| Formula | Symmetry | System | measured | Functional | Remark | Result |
|---|---|---|---|---|---|---|
| Ag2 Ge1 In1 | P4/mmm | - | - | DFT (LDA) | - | atomic volume 18.0 Å³/atom |
| Ir3 Rh1 | P-6m2 | - | - | DFT-PBEsol | - | frequency of the lowest Γ-point optical mode (negative values denote imaginary frequencies) 89.21 1/cm |
| L12 YPt3 | Pm-3m | - | - | rev-vdW-DF2 | - | frequency of the lowest Γ-point optical mode (negative values denote imaginary frequencies) 118.6 1/cm |
| zinc-blende gallium(III) arsenide | - | - | shear modulus = 48.7 GPa, Young's modulus = 116 GPa, C11 = 118.1 GPa (zincblende, single crystal, pure), C12 = 53 GPa, C44 = 59.4 GPa (zinc blende), Poisson's ratio = 0.244 (isotropic average of measured elastic constants) | DFT-PBEsol | - | VRH shear modulus G 42.95 GPa; aggregate Young's modulus Y (VRH) 106.8 GPa; elastic constant C11 109.1 GPa; elastic constant C12 49.46 GPa; elastic constant C44 54.83 GPa; Hill-averaged Poisson ratio 0.243 |
| Au2S | Pn-3m | at 4 GPa | - | DFT-PBE | - | directionally averaged hole effective mass (harmonic mean) 0.448 m_0 |
| Ag1 Bi1 Mg1 | F-43m | - | - | PET-OMAD-S (machine-learned potential) | - | VRH shear modulus G 14.44 GPa; aggregate Young's modulus Y (VRH) 39.71 GPa; elastic constant C11 63.25 GPa; elastic constant C12 47.81 GPa; elastic constant C44 21.93 GPa; Hill-averaged Poisson ratio 0.375 |
| anatase titania | I41/amd | +2% biaxial strain in the (001) plane | unstrained TiO2 (I41/amd): a = 3.791, c = 9.523 Å (powder X-ray diffraction); unstrained TiO2 (anatase, I41/amd): density = 3.9 g/cm³ (specific gravity) | DFT-PBEsol | - | unit-cell parameter a 3.849 angstrom; lattice parameter c 9.298 angstrom; D_calc 3.851 g/cm³; average distance from each atom to its closest neighbor 1.958 angstrom; shortest O–X distance (X in the first shell) 1.958 angstrom; longest O bond length in the first coordination shell 1.963 angstrom |
| CaCd2P2 | P-3m1 | +2.4% biaxial strain in the (0001) plane | - | PBE+D4 | - | strain energy per atom 10.61 meV/atom; mean in-plane stress σ∥ (positive = tensile) 3.062 GPa |
| C1 N1 Ta1 V1 | P3m1 | on the lattice of TaNbCN | - | DFT (LDA) | - | electronic DOS in a window of about ±0.2 eV centered on the Fermi energy 0.942 states/eV per atom; mean Fermi velocity ⟨vF⟩ 2.250 10⁵ m/s; maximum atom-resolved spin moment 0.001 μB |
| cubic Laves phase ZrMo2 | - | - | - | DFT-PBEsol | - | electronic DOS in a window of about ±0.2 eV centered on the Fermi energy 0.545 states/eV per atom; Drude ħω_p (rms average over x, y and z) 5.120 eV; direction-averaged resistivity scaling figure of merit (ρ0λ) 11.43 10⁻¹⁶ Ω m² |
| delta-hafnium mononitride | - | +2% biaxial strain in the (001) plane | - | DFT-PBEsol | - | ab-plane ρ × λ 6.827 10⁻¹⁶ Ω m²; out-of-plane (c-axis) ρλ product 6.503 10⁻¹⁶ Ω m²; strain energy per atom 18.02 meV/atom; mean in-plane stress σ∥ (positive = tensile) 12.20 GPa |
| face-centered cubic titanium | - | at 12 GPa | Ti (P63/mmc) at ambient pressure: volume = 17.64 Å³/atom (diffraction) | GFN1-xTB (tight binding) | - | atomic volume 17.1 Å³/atom |
| zirconium orthosilicate | I41/amd | - | - | PBE0@PBE | - | computed Eg (direct) 7.974 eV |
| lanthanum aluminum germanide | I41md | +2.4% biaxial strain in the (001) plane | unstrained LaAlGe (tetragonal, ordered alpha-ThSi2 derivative, I41md): a = 4.339, c = 14.821 Å (single crystal, 300 K, powder XRD) | DFT-PBEsol | - | unit-cell parameter a 4.413 angstrom; lattice parameter c 14.53 angstrom; D_calc 5.598 g/cm³; average distance from each atom to its closest neighbor 2.719 angstrom; shortest Al–X distance (X in the first shell) 2.452 angstrom; longest Al bond length in the first coordination shell 2.503 angstrom |
| full-Heusler HfRh2In | - | - | - | MS2 | doubtful: it includes the strain energy of another functional's geometry | formation energy per atom -0.80 eV/atom |
| fcc Ir | Fm-3m | -1.5% biaxial strain in the (001) plane | unstrained Ir (Fm-3m): volume = 14.15 Å³/atom (diffraction) | optB88-vdW | - | atomic volume 14.4 Å³/atom |
| Bi1 Cs1 Se2 | R-3m | - | - | DFT (LDA) | - | computed Eg (direct) 1.278 eV |
| NaCl-type scandium monosulfide | - | +0.75% uniaxial strain along [110] | unstrained ScS (rocksalt, Fm-3m): electron–phonon coupling constant = 0.61 (ceramic, by McMillan's formula, specific heat with McMillan formula) | DFT-r2SCAN | - | electron-phonon mass enhancement parameter λ 0.933; electronic mean free path ℓ at room temperature 2.545 nm |
| zinc-blende ZnSe | - | -2.4% uniaxial strain along [001] | unstrained ZnSe (F-43m): shear modulus = 29.1 GPa, Young's modulus = 70.3 GPa; unstrained ZnSe (sphalerite, F-43m): Poisson's ratio = 0.28 (CVD material) | DFT-PBEsol | - | VRH shear modulus G 28.58 GPa; aggregate Young's modulus Y (VRH) 75.15 GPa; strain energy per atom 2.113 meV/atom; uniaxial stress (tension positive) -1.157 GPa; Hill-averaged Poisson ratio 0.315 |
| Na1 Sn1 | P4/mmm | on the lattice of NaBi | - | DFT (LDA) | doubtful: the k-mesh, or the interpolation on it, may be too coarse | electronic DOS in a window of about ±0.2 eV centered on the Fermi energy 0.488 states/eV per atom |
| LiAl | Fd-3m | on the lattice of LiZn | - | optB86b-vdW | - | elastic constant C44 73.72 GPa; Hill-averaged Poisson ratio 0.242; aggregate compressional wave velocity VP 8.280 km/s; shear sound speed (polycrystalline) 4.829 km/s; Debye temperature ΘD from the average sound velocity 655.7 K |
| bcc vanadium | - | -1% biaxial strain in the (001) plane | unstrained V (Im-3m): plasma energy = 5.29 eV (from infrared Drude fit, optical), plasma energy = 5.16 eV (Drude fit by eye to infrared optical constants), plasma energy = 4.9 eV (295 K, Drude fit) | DFT-PBEsol | - | electronic DOS in a window of about ±0.2 eV centered on the Fermi energy 1.691 states/eV per atom; mean Fermi velocity ⟨vF⟩ 4.121 10⁵ m/s; Drude ħω_p (rms average over x, y and z) 8.473 eV; free-carrier plasma energy in the ab plane 8.511 eV; c-axis Drude plasma frequency 8.396 eV; direction-averaged resistivity scaling figure of merit (ρ0λ) 3.355 10⁻¹⁶ Ω m² |
| rock-salt cesium fluoride | Fm-3m | at 6 GPa | CsF (Fm-3m) at ambient pressure: volume = 27.11 Å³/atom (diffraction) | DFT (LDA) | - | atomic volume 21.5 Å³/atom |
| In1 Na1 S2 | C2/m | - | - | DFT-PBEsol | - | VRH shear modulus G 30.92 GPa; aggregate Young's modulus Y (VRH) 77.24 GPa; Hill-averaged Poisson ratio 0.249; aggregate compressional wave velocity VP 4.783 km/s; shear sound speed (polycrystalline) 2.765 km/s; Debye temperature ΘD from the average sound velocity 332.6 K |